1. CaSc2ZrO6 in #146, at 5 GPa: PET-MAD-S 1.6 (machine-learned potential) V/N 12.1 Å³ per atom
2. Al4Pt2GaSi in #187: PET-OMAD-S (machine-learned potential) (remark: without LO-TO splitting) top zone-centre optical mode 399 cm-1
3. ordered Mg0.2Hg0.2Zn0.6S in #160: HSE06 computed minimum vertical band gap 1.998 eV, hole effective mass mh* harmonically averaged over directions 0.545 m0
4. Sn2Ge4SiC in Fmm2: r2SCAN V/N 21.9 Å³ per atom
5. Zr2Ti3Al in R-3m: SevenNet-0 (machine-learned potential) C44 19.21 GPa, ν_VRH 0.430, polycrystalline longitudinal elastic wave velocity vl 4.779 km s⁻¹, aggregate shear-wave velocity VS 1.673 km s⁻¹, Debye temperature (elastic) 211.8 K
6. Sr3CaLi2 in P4/mmm, on the lattice of Sr3CaZn2: r2SCAN+D4 density of states within about 0.2 eV of the Fermi energy 0.993 states/eV per atom
7. Tl3TaS4 in #217: HSE06 computed energy gap 3.31 eV; vs measured: band gap = 2.6 eV
8. Mo3S2Se4 in #164: r2SCAN+rVV10 computed energy gap 0.00 eV
9. ordered Ge0.6875Sn0.3125 in #156: PBEsol computed energy gap 0.00 eV
10. NbZrCN in #160: HSE06 V/N 11.5 Å³ per atom
11. W3Mn in #65: PBEsol (remark: without LO-TO splitting) top zone-centre optical mode 279 cm-1
12. Ge4S5O3 in #1: r2SCAN hole effective mass mh* harmonically averaged over directions 2.058 m0, highest zone-center phonon frequency of the computed cell 834.7 cm-1, ΔH_mix relative to GeO2 (P41212) and GeS2 (P41212) 56.91 meV/atom
13. Mg2ZnS3 in P63/mcm, on the lattice of Mg2ZnSe3: HSE06+BSE refractive index at 589 nm including excitonic effects 2.654
14. Sr3N2 in #167: PBEsol V/N 22.0 Å³ per atom
15. chalcopyrite CuGaS2 in #122, -1% uniaxial strain along [110]: PET-OMat-S (machine-learned potential) strain energy per atom 0.503 meV/atom, σ_uniaxial (tensile > 0) -0.900 GPa
16. orthorhombic CsPbBr3 in Pnma, -0.8% uniaxial strain along [010]: PET-MAD-S 1.6 (machine-learned potential) V/N 38.4 Å³ per atom; vs measured: unstrained CsPbBr3 (Pnma): volume = 39.83 Å³/atom (diffraction)
17. ordered AlP0.2Sb0.8 in #82, +2.4% biaxial strain in the (001) plane: r2SCAN (remark: without LO-TO splitting) top zone-centre optical mode 376 cm-1
18. Ca2AlSbO6 in C2/m: SevenNet-0+D3(BJ) (machine-learned potential) Hill-averaged shear modulus GH 75.07 GPa, E_VRH 194.6 GPa, ν_VRH 0.296, polycrystalline longitudinal elastic wave velocity vl 7.310 km s⁻¹, aggregate shear-wave velocity VS 3.933 km s⁻¹, Debye temperature (elastic) 585.8 K
19. WRu2Ga in Fm-3m: PET-OMAD-S (machine-learned potential) V/N 14.0 Å³ per atom
20. Ca5TeSe4 in Immm: PBEsol softest optical mode frequency at q = 0 (negative if unstable) 65.62 cm-1
21. ordered Sc0.8Ga0.2N in #71: PBEsol computed energy gap 0.33 eV
22. ordered HgTeSe1.5S0.5 in #8, +1.5% biaxial strain in the (001) plane: CAM-B3LYP+SOC computed minimum vertical band gap 3.637 eV
23. CuAuSn in #166: r2SCAN density 10.98 g/cm^3, mean nearest-neighbour distance 2.603 Å, unit-cell edge length a 4.416 Å, c-axis length 20.36 Å, mean bond length between the Au site and its 10 nearest neighbours 2.870 Å
24. Y2MnV3Al4C2 in #69: PBEsol (remark: not the ground state) softest optical mode frequency at q = 0 (negative if unstable) 95.72 cm-1
25. Mn2GeSe4 in I-42m: PBEsol computed minimum vertical band gap 1.154 eV
26. YRhAl5 in #123: PBEsol C33 205.2 GPa, C44 70.97 GPa, ν_VRH 0.219, polycrystalline longitudinal elastic wave velocity vl 6.673 km s⁻¹, aggregate shear-wave velocity VS 4.004 km s⁻¹, Debye temperature (elastic) 505.7 K
27. AgIn2Au in #107: PET-OMAD-S (machine-learned potential) V/N 21.1 Å³ per atom
28. BiSAt in P21/m, +4.5% uniaxial strain along [100]: rVV10 softest optical mode frequency at q = 0 (negative if unstable) 34.83 cm-1
29. BN in F-43m, +2.4% uniaxial strain along [001]: LDA computed minimum vertical band gap 8.470 eV; vs measured: BN (hexagonal (h-BN), P63/mmc): smallest direct gap = 6.4 eV (film, 300 K, photocurrent spectroscopy)
30. MoNiAl2 in #225: AM05 computed energy gap 0.00 eV
31. La2Hf2O7 in #227, on the lattice of Lu2Hf2O7: r2SCAN softest optical mode frequency at q = 0 (negative if unstable) 72.57 cm-1, direction-averaged optical dielectric constant 4.408, long-wavelength index of refraction (isotropic average) 2.099, extraordinary minus ordinary refractive index 0.000
32. RbAlCl6 in #1: DD-r2SCANH computed energy gap 6.74 eV